How well do first-principles methods describe C3H2F6O4S2 (P21)?

Volume: calculated: HSE06+D3 12.73 Å³/atom; MACE-MPA-0+D3(BJ) (machine-learned potential) 13.59 Å³/atom; r2SCAN+D3(BJ) 12.37 Å³/atom; rVV10 12.4 Å³/atom | lab: 13.13 Å³/atom (294 K, diffraction)